With PET-MAD-S 1.6 (machine-learned potential), we obtain for ScZn3B (Pm-3m) (remark: without LO-TO splitting) a top zone-centre optical mode of 507 1/cm.
Calculations on FeCo7 (Fmmm) with MACE-MPA-0 (machine-learned potential) yield a GH of 80.39 GPa and a Hill-averaged Young's modulus of 209.6 GPa.
Calculations on FeSbAs (Pmn21) (biaxially strained by +1% in the (001) plane, cell otherwise fixed) with GGA-PBE yield a calculated band-gap energy of 0.00 eV.
With GGA-PBEsol, we obtain for Mg14AgSb (P-6m2) a ΔHf of -0.05 eV/atom.
Calculations on PbSi3C2Ge2 (P3m1) (at the lattice parameters of SnSi3C2Ge2) with GGA-PBEsol yield a D(E) averaged from about 0.2 eV below to about 0.2 eV above EF of 0.208 states/eV per atom.
Calculations on a two-dimensional structure of SnO (-0.5% uniaxial strain along the shortest lattice vector) with r2SCAN meta-GGA yield a strain-induced change in total energy of -0.022 meV per atom and a σ2D (uniaxial, tensile positive) of 0.004 N/m.
In experiments on Ga3AlN4 (alloy, P63mc), the band gap is 3.95 eV (film, 106 nm, 300 K, spectroscopic ellipsometry). With GW (G₀W₀@PBE), we obtain for Ga3AlN4 (Pm) a calculated lowest direct band-gap energy E_dir of 3.672 eV.
Calculations on InBSb2 (R3m) (under 3 GPa) with r2SCAN meta-GGA yield a volume of 25.0 Å3/atom.
With GGA-PBE, we obtain for TaVS5 (Pmm2) (under 6 GPa) (remark: doubtful) a volume of 20.2 Å3/atom.
With GGA-PBE, we obtain for TiTa5Ru6 (P2/m) (under 3 GPa) a D(E) averaged from about 0.4 eV below to about 0.4 eV above EF of 0.618 states/eV per atom.
With PBE+U, we obtain for KCoMnF6 (Imma) a ΔHf of -2.73 eV/atom.
Calculations on cubic Ba2BiTaO6 (ε = +3% along [111], all other strain components zero) with r2SCAN meta-GGA yield a directional harmonic mean hole mass ⟨1/mh*⟩⁻¹ of 0.370 m₀, a strain-induced change in total energy of 8.050 meV per atom and a uniaxial stress σ (positive in tension) of 5.080 GPa.
Calculations on Zr3InN4 (Pm-3m) with GGA-PBE yield a compression modulus of 210 GPa.
When KI (Fm-3m) is measured, the electron mass is 0.536 m_e (polaron mass, cyclotron resonance). With RPBE, we obtain for KI (Fm-3m) a me* of 0.36 m₀.
As measured, AlN (P63mc) has a band gap of 6.2 eV (wurtzite, 300 K, direct). Calculations on 2H-AlN with r2SCAN meta-GGA yield a calculated lowest direct band-gap energy E_dir of 4.934 eV.
Measurements on Tl3AsSe3 (R3m) find a band gap of 1.3 eV. With HSEsol, we obtain for Tl3AsSe3 (R3m) a calculated lowest direct band-gap energy E_dir of 1.223 eV.